Ti6Ga2P (P-62m); DFT-PBEsol; mean atomic volume 15.5 A^3/atom
hexagonal-diamond Ge (#194), +4.5% biaxial strain in the (11-20) plane; DFT-HSE06; mean atomic volume 24.7 A^3/atom; vs experimental value: unstrained Ge (Fd-3m): volume 22.64 Å³/atom (298 K, diffraction)
cubic ordered Sn₀.₅Si₂.₅N₄ (#216); DFT-HSE06; mean atomic volume 9.0 A^3/atom
trigonal W-Ag-Rh-Al compound W₄AgRhAl₆ (#164); DFT-r2SCAN; mean atomic volume 14.6 A^3/atom